DFT results

Calculations on Cu5Ge in R32, #155 (+0.8% biaxial strain in the (0001) plane) with DFT (LDA) yield a mean atomic volume of 11.7 Å³/atom.
With DFT-r2SCAN, we obtain for CaMo2O4 in I41/amd, #141 (+1.2% uniaxial strain along [100]) a largest single-site spin moment (m_max) of 1.678 μB, an E_strain of 1.484 meV/atom and a σ_uniaxial (tensile > 0) of 3.310 GPa.
With DFT-r2SCAN, we obtain for AsGa2InN2 in Imm2, #44 a largest As–ligand distance in the first coordination shell of 2.556 Å.
Calculations on beta-cristobalite-type GeO2 in I-42d, #122 with DFT-r2SCAN yield a Tr(κ_L)/3 at 300 K of 12.09 W/m-K, a κ_lat ⊥ c at 300 K of 13.50 W/m-K, a κ_L along the c axis at 300 K of 9.280 W/m-K and a Tr(κ_L)/3 at 300 K with zero isotopic mass variance of 12.27 W/m-K. Experiment gives GeO2 (P42/mnm) a thermal conductivity of 52.9 W/(m K) (film, 1100 nm, along c, 300 K, time-domain thermoreflectance).
With PET-OMat-S+D3(BJ) (machine-learned potential), we obtain for ordered In0.5Ga0.5Te in P3m1, #156 (+1.2% biaxial strain in the (0001) plane) (remark: without LO-TO splitting) a highest Γ-point phonon frequency of 236 1/cm.
With SevenNet-l3i5 (machine-learned potential), we obtain for SrAgCuSi2 in I-4m2 a modulus of rigidity (Hill average) of 30.84 GPa, an isotropic Young's modulus in the Voigt–Reuss–Hill (VRH) scheme of 81.34 GPa, an elastic constant C11 of 110.9 GPa, an elastic constant C12 of 43.81 GPa, an elastic constant C13 of 62.34 GPa and an elastic constant C33 of 119.5 GPa.
Calculations on RbKCdS2 in I-4m2 with GW (G₀W₀@HSE06) yield a calculated direct band gap of 2.613 eV.
With r2SCAN+SOC, we obtain for Pd6ScZr in P4/mmm, #123 a density of states within about 0.2 eV of the Fermi energy of 0.260 states/eV per atom.
With DFT-PBEsol, we obtain for LuNaO2 in P63/mmc, #194 (at 2 GPa) (remark: without LO-TO splitting) a highest Γ-point phonon frequency of 514 1/cm.
With Stillinger-Weber (force field), we obtain for CdHg2Se5Zn2 in I-4m2, #119 a mean atomic volume of 25.8 Å³/atom.
With DFT (LDA), we obtain for Br2PtS in P21/m, #11 (+2% biaxial strain in the (100) plane) an E_strain of 3.160 meV/atom and an average of the two in-plane principal stresses (tension taken as positive) of 1.113 GPa.
With HISS, we obtain for LaMn2Si2 in I4/mmm, #139 (remark: doubtful) a mean atomic volume of 19.8 Å³/atom. Experiment gives it a volume of 17.96 Å³/atom (diffraction).
Calculations on Al6RuZn2 in P-62m, #189 with TM yield a mean atomic volume of 15.0 Å³/atom.
With DFT-PBEsol, we obtain for NbWMoC3 in Amm2 an E_form of -0.21 eV per atom.
With HSE06+D3(BJ), we obtain for Al4S4SeTe in Cm, #8 a reciprocal of the direction-averaged inverse hole effective mass of 0.388 m_e, a modulus of rigidity (Hill average) of 22.30 GPa, an isotropic Young's modulus in the Voigt–Reuss–Hill (VRH) scheme of 56.35 GPa, a maximum zone-centre phonon frequency ω_max of the modelled cell of 507.8 1/cm, an enthalpy of mixing ΔH_mix from the C2/m end members Al2S2Se and Al2S2Te of 5.917 meV/atom and a ν (Hill average) of 0.263.
With DFT-PBEsol, we obtain for BrI3ORbTa in P1, #1 (remark: doubtful: it includes the strain energy of another functional's geometry) an E_form of -1.50 eV per atom.
Calculations on Hf2OTi2 in P-3m1, #164 (on the lattice of Hf2Zr2O) with DFT-PBEsol yield a density of states within about 0.2 eV of the Fermi energy of 0.953 states/eV per atom.
With r2SCAN+D3(BJ), we obtain for Br6Cu2Mo in R-3, #148 (-2.4% biaxial strain in the (0001) plane) a density of states within about 0.2 eV of the Fermi energy of 0.521 states/eV per atom, a spin polarization near E_F of 98.00 %, a largest single-site spin moment (m_max) of 1.972 μB, an E_strain of 6.915 meV/atom and an average of the two in-plane principal stresses (tension taken as positive) of -1.965 GPa.
With DFT-r2SCAN, we obtain for ordered Na1.75Li0.25S in Pm, #6 an E_form of -1.28 eV per atom.
With PET-OMat-S (machine-learned potential), we obtain for BaCdSr2 in I4/mmm, #139 (on the lattice of BaSr2Zn) (remark: without LO-TO splitting) a highest Γ-point phonon frequency of 105 1/cm.
With DFT-r2SCAN, we obtain for BaIrZn3 in I4mm a bulk resistivity × MFP, c direction of 27.26 10⁻¹⁶ Ω m².
Calculations on CdMgSe4Zn2 in Amm2, #38 with DFT-r2SCAN yield a mass per unit volume of 4.830 g/cm^3, an average distance from each atom to its closest neighbor of 2.503 Å, an a-axis lattice constant of 4.123 Å, a lattice parameter b of 8.237 Å, a unit-cell parameter c of 11.81 Å and an average nearest-neighbor distance at the 4-coordinate Se site of 2.537 Å.
Calculations on YCo4Ga in F-43m (-2% uniaxial strain along [001]) with DFT-r2SCAN yield a mean atomic volume of 14.0 Å³/atom.
With r2SCAN+D3(BJ), we obtain for ordered PtSe1.5Te0.5 in P3m1, #156 (at 2 GPa) a lowest zone-center optical phonon frequency (negative if imaginary) of 42.67 1/cm.
Calculations on La2PdCuGe2 in P-6m2 with DFT-PBEsol yield a lowest zone-center optical phonon frequency (negative if imaginary) of 23.01 1/cm.
With DFT-r2SCAN, we obtain for Be2HgSnTe4 in P3m1, #156 a mean atomic volume of 29.9 Å³/atom.
Calculations on ordered Mg0.75Hg0.25Se in P-43m, #215 with DFT-HSE06 yield a calculated band gap E_g of 2.30 eV.
Calculations on AgScY2 in P4mm, #99 (on the lattice of Y2ScZn) with DFT-r2SCAN yield a density of states within about 0.2 eV of the Fermi energy of 1.463 states/eV per atom, a Fermi-surface average of v_F of 2.309 10⁵ m/s, a ħω_p (directional average) of 3.261 eV, a Drude ħω_p (ab-plane component) of 3.681 eV, a c-axis Drude plasma frequency of 2.192 eV and a bulk resistivity × MFP, directional mean of 13.64 10⁻¹⁶ Ω m².
With BEEF-vdW, we obtain for PdIn2 in I4/mcm (remark: doubtful) a density of states within about 0.2 eV of the Fermi energy of 0.408 states/eV per atom.
With DFT-r2SCAN, we obtain for Ag2BaInSn in Imm2, #44 a mass per unit volume of 7.132 g/cm^3, an average distance from each atom to its closest neighbor of 2.953 Å, an a-axis lattice constant of 4.830 Å, a lattice parameter b of 4.936 Å, a unit-cell parameter c of 11.46 Å and an average nearest-neighbor distance at the 5-coordinate In site of 2.861 Å.
With DFT (LDA), we obtain for ZnSe in Fm-3m a mean atomic volume of 17.7 Å³/atom. Measurements on ZnSe (F-43m) find a volume of 22.76 Å³/atom (diffraction).
Calculations on AgAuCs2S4Ti in C222, #21 with TASK yield an electron effective mass of 0.86 m_e.